face-centered cubic Ag
functional: LDA
mean atomic volume: 16.1 A^3/atom
observed: volume = 16.87 Å³/atom (diffraction)

CaAl2Si2-type BaCd2As2
functional: PET-OMat-S (machine-learned potential)
mean atomic volume: 28.5 A^3/atom

t-ZrO2, under uniaxial strain of +2% in the [110] direction
functional: LDA
remark: doubtful
reciprocal of the direction-averaged inverse hole effective mass: 1.391 m0

Cs2NaInF6 in Fm-3m
functional: PBEsol
incompressibility: 39 GPa

intermetallic RuCu in P-6m2, no. 187
functional: r2SCAN
room-temperature resistivity: 16.6 micro-ohm cm

antifluorite Li2Se in Fm-3m
functional: PBEsol
mean atomic volume: 17.5 A^3/atom
observed: volume = 18.05 Å³/atom (diffraction)

NiAs-type NiBi
functional: PBEsol
second-order elastic constant C13: 83.59 GPa
second-order elastic constant C33: 156.8 GPa
second-order elastic constant C44: 55.86 GPa
ν_VRH: 0.317
longitudinal sound speed in the polycrystalline material: 3.736 km/s
transverse acoustic velocity vT in polycrystalline form: 1.933 km/s

In3P2Sb in I-4m2, no. 119
functional: mBJ
reciprocal of the direction-averaged inverse hole effective mass: 0.170 m0

C15 LaRh2 in Fd-3m, no. 227
functional: r2SCAN
incompressibility: 146 GPa

ordered PtGe0.5Si0.5 in P4mm, no. 99
functional: MACE-MPA-0 (machine-learned potential)
VRH shear modulus G: 58.77 GPa
polycrystalline Young's modulus (Hill): 158.9 GPa
second-order elastic constant C11: 232.0 GPa
second-order elastic constant C12: 147.5 GPa
second-order elastic constant C13: 125.4 GPa
second-order elastic constant C33: 368.3 GPa

Heusler YCu2In in Fm-3m, no. 225
functional: PET-OMAD-S (machine-learned potential)
mean atomic volume: 17.5 A^3/atom
observed: volume = 17.98 Å³/atom (diffraction)

zinc-blende AlP
functional: PBE0
calculated energy gap: 3.06 eV
observed: band gap = 2.45 eV (zincblende, 298 K, indirect)

Ti2CO in R-3m, no. 166, in the Ti2CN lattice
functional: r2SCAN
in-plane ρ0 × λ (⊥ c): 6.900 10⁻¹⁶ Ω m²
ρ0 × λ (∥ c): 20.77 10⁻¹⁶ Ω m²

intermetallic LuRu2Sn in Fm-3m, no. 225
functional: PET-OMAD-S (machine-learned potential)
incompressibility: 162 GPa

diamond cubic Si in Fd-3m
functional: WC
mean atomic volume: 20.1 A^3/atom
observed: volume = 20.02 Å³/atom (300 K, diffraction)

magnesium mercury telluride (MgHg2Te3) in I-4m2, no. 119
functional: PET-OMAD-S (machine-learned potential)
wavenumber of the lowest-lying optical phonon at the Brillouin zone centre (negative if imaginary): 10.91 1/cm